formula  space group  system  method  remark  result  measured
CuIn₆Ni₂Pd₃  R3̄, rhombohedral  -  r2SCAN  -  mean atomic volume 19.0 Å^3/atom  -
Ga2NP  R3m  +3% biaxial strain in the (0001) plane  PBEsol  without LO-TO splitting  ω_max(Γ) 611 cm⁻¹  -
BiIrSe  P2₁3, cubic  -  LDA  -  ΔH_f -0.29 eV atom⁻¹  -
In6PAs2Sb3  P3m1  -  r2SCAN  -  mean atomic volume 31.3 Å^3/atom  -
VZrCN  R3m  -  r2SCAN  without LO-TO splitting  ω_max(Γ) 663 cm⁻¹  -
Ti  P6/mmm  +2.4% uniaxial strain along [1-100]  LDA  -  lowest zone-centre optic mode frequency (negative when imaginary) 132.0 cm⁻¹  -
Al₃As₂GaP₂  P3m1, trigonal  -  PBEsol  without LO-TO splitting  ω_max(Γ) 434 cm⁻¹  -
AlBN₂  Pmc2₁, orthorhombic  P = 4 GPa  PBEsol  -  calculated direct gap E_g,dir 4.615 eV  -
AgAl₂CuTe₄  I4̄, tetragonal  -  PET-MAD-S 1.6 (machine-learned potential)  -  ΔH_f -0.44 eV atom⁻¹  -
Al₄As₃N  Amm2, orthorhombic  (001)-plane biaxial strain: +1.5%  SevenNet-l3i5 (machine-learned potential)  -  energy difference ΔE with respect to the unstrained lattice 1.937 meV/atom; direction-averaged in-plane stress σ_ip (positive for tension) 1.050 GPa  -
CaO₃V  R3̄c, rhombohedral  -  PBEsol  -  ΔH_f -2.85 eV atom⁻¹  -
GeLu₂MgO₆  R3, rhombohedral  (0001)-plane biaxial strain: +2.4%  r2SCAN  -  energy difference ΔE with respect to the unstrained lattice 15.36 meV/atom; direction-averaged in-plane stress σ_ip (positive for tension) 9.057 GPa  -
Ag₂AsS₃  Imm2, orthorhombic  -  LDA  -  density of electronic states g(E) within roughly 0.2 eV on either side of the Fermi level 0.458 states/eV per atom  -
Mg₂SSe₃Zn₂  Pc, monoclinic  -  r2SCAN  -  ΔH_f -1.19 eV atom⁻¹  -
C  Fd-3m  -  r²SCAN+rVV10  without LO-TO splitting  ω_max(Γ) 1325 cm⁻¹  highest zone-centre phonon = 1332 cm⁻¹ (diamond, single crystal, Raman)
Mo₄W₅  I4/mmm, tetragonal  -  PBEsol  -  density of electronic states g(E) within roughly 0.2 eV on either side of the Fermi level 0.515 states/eV per atom  -
Br₈CaRa₂Sr  C2/m, monoclinic  uniaxially strained by +2% along [010]  PBEsol  without LO-TO splitting  ω_max(Γ) 159 cm⁻¹  -
InIrLiTa  F4̄3m, cubic  with the lattice vectors of LiTaIrAl  LDA  -  calculated direct gap E_g,dir 1.447 eV  -
BeS₂Zn  I4̄2d, tetragonal  -  r²SCAN-L  -  ΔH_f -1.06 eV atom⁻¹  -
NaLi2AgSr2S4  Cm  -  PBEsol  -  hole conductivity effective mass (directional harmonic mean) 0.658 m_0; isotropic shear modulus μ (Hill approximation) 26.13 GPa; Young's modulus E in the Hill approximation 66.38 GPa; max. Γ phonon freq. (computed cell) 339.2 cm⁻¹; enthalpy of mixing ΔH_mix from the Cm end members NaLi₃Sr₂S₄ and NaAg₃Sr₂S₄ -2.043 meV/atom; Poisson's ratio (Hill) 0.270  -
ZnS  P3m1  +1% biaxial strain in the (11-20) plane  Stillinger-Weber (force field)  -  mean atomic volume 19.9 Å^3/atom  unstrained ZnS (8-layer polytype, P63mc): volume = 19.71 Å³/atom (diffraction)
OS₃Sr₄  C2/m, monoclinic  -  r2SCAN  -  mean bond length between the Sr site and its 6 nearest neighbours 2.926 Å  -
SeZr  P4/nmm, tetragonal  with the lattice vectors of ZrS  LDA  -  density of electronic states g(E) within roughly 0.2 eV on either side of the Fermi level 0.632 states/eV per atom  -
AlSnV₆  Pm3̄, cubic  -  MACE-MPA-0 (machine-learned potential)  -  mean atomic volume 14.6 Å^3/atom  -
Hf2GaSb3  P-4m2  at 3 GPa  r2SCAN  -  lowest zone-centre optic mode frequency (negative when imaginary) 80.25 cm⁻¹  -
GePt₂SiTi₂  R3m, rhombohedral  uniaxially strained by -2.25% along [0001]  r2SCAN  -  energy difference ΔE with respect to the unstrained lattice 6.788 meV/atom; σ (uniaxial, tension positive) -5.584 GPa  -
AlGaInN₃  P3m1, trigonal  -  PET-MAD-S 1.6+D3(BJ) (machine-learned potential)  -  K_0 180 GPa  -
Al5N2P2Sb  R3m  +1.5% uniaxial strain along [11-20]  LDA  doubtful  density of electronic states g(E) within roughly 0.2 eV on either side of the Fermi level 0.200 states/eV per atom  -
AlAu₂LiZn  P3m1, trigonal  -  LDA  -  calculated E_gap 0.00 eV  -
CaCd₂Sb₂  P3̄m1, trigonal  P = 2 GPa  r2SCAN  -  cell parameter a 4.625 Å; c 7.495 Å; ρ 6.080 g/cm³; avg. NN distance r_NN 2.925 Å; min. Cd–1NN distance 2.856 Å; longest Cd–neighbour distance in the first coordination sphere 3.302 Å  CaCd2Sb2 (P-3m1) at ambient pressure: a = 4.649, c = 7.597 Å (diffraction)
TiIr2Cu  P4/mmm  -  PET-OMAD-S (machine-learned potential)  -  ΔH_f -0.53 eV atom⁻¹  -
Nb4C2SeSTe2  Cm  +1.5% biaxial strain in the (100) plane  optPBE-vdW  -  density of electronic states g(E) within roughly 0.2 eV on either side of the Fermi level 0.196 states/eV per atom  -